Simulation summary

| formula | space group | case | method | V/N [Å³ per atom] | experiment |
|---|---|---|---|---|---|
| Ag2BrI | P4/mmm | - | PET-OMat-S (machine-learned potential) | 27.1 | - |
| Co₄PtCu | Pmm2 | - | r2SCAN | 11.8 | - |
| La4TiZrO10 | Amm2 | - | r2SCAN | 17.1 | - |
| B1 indium antimonide | - | at 1 GPa | HSE06 | 27.4 | InSb (F-43m) at ambient pressure: volume = 33.85 Å³/atom (diffraction) |
| Ca2Y3LuO8 | Cm | - | PBEsol | 13.7 | - |
| VAlO₃ | P6₃/mmc | - | r2SCAN | 9.7 | - |
| PtSbS | P2₁3 | at 4 GPa | r2SCAN | 19.6 | - |
| Ni₃Co₃Ga₂ | Pmmm | +2.4% biaxial strain in the (001) plane | PBEsol | 11.2 | - |